First-principles data

Compound & Symmetry & System & Theory & Remark & Result & expt. \\
\hline
rhombohedral AgAlTe₂ & R3̄m & keeping the InAlTe₂ lattice & r2SCAN & - & near-Fermi-level density of states (DOS, window half-width ≈ 0.2 eV) 0.259 states/eV per atom; average vF 3.634 10⁵ m/s; polarization-averaged intraband plasma energy 1.550 eV; ωp (basal plane) 1.724 eV; c-axis Drude plasma frequency 1.123 eV; ρ0λ averaged over transport directions 79.00 10⁻¹⁶ Ω m² & - \\
GeTaSi2C3Sn & Cm & - & PBEsol & - & bulk modulus 139 GPa & - \\
orthorhombic ordered Ta₀.₂₅Nb₀.₇₅As₀.₂₅P₀.₇₅ & Pmm2 & - & r2SCAN & - & near-Fermi-level density of states (DOS, window half-width ≈ 0.2 eV) 0.116 states/eV per atom & - \\
LaLuSi2O7 & C2 & - & r2SCAN & - & formation enthalpy -3.46 eV/atom & - \\
K3AlGa2O6 & C2/m & - & r2SCAN & - & bulk modulus 130 GPa & - \\
orthorhombic BaPdSb₂ & Cmcm & - & PBEsol & - & lowest zone-centre optic mode frequency (negative when imaginary) 41.69 1/cm & - \\
hexagonal LaPdPb & P6₃mc & - & rev-vdW-DF2 & - & formation enthalpy -0.63 eV/atom & - \\
trigonal Zr₃PtS₄Se₄ & P3m1 & - & r2SCAN+D3(BJ) & - & calculated Eg 0.76 eV & - \\
orthorhombic Ti₂N₂O & Cmc2₁ & - & OFR2 & - & calculated Eg 2.20 eV & - \\
tetragonal PoGa₂S₄ & I4/m & - & rVV10+SOC & - & volume per atom 25.0 Å³/atom & - \\
rhombohedral BaBiO₃ & - & +0.75% equibiaxial strain in (112̄0) & PET-MAD-S 1.6 (machine-learned potential) & doubtful: the cells may differ in a second way, such as a distortion that only some of them made, so their differences needn't come from the stated change; without LO-TO splitting & top zone-centre optical mode 530 1/cm & unstrained BaBiO3 (monoclinic distorted perovskite, C2/m): highest zone-centre phonon = 570 cm⁻¹ (Raman scattering) \\
monoclinic Rb₂Na₄Ag₂S₃O & Pm & - & PBEsol & doubtful: it relaxed to a cell whose proportions differ from the given one's by over 8% & formation enthalpy -0.86 eV/atom & - \\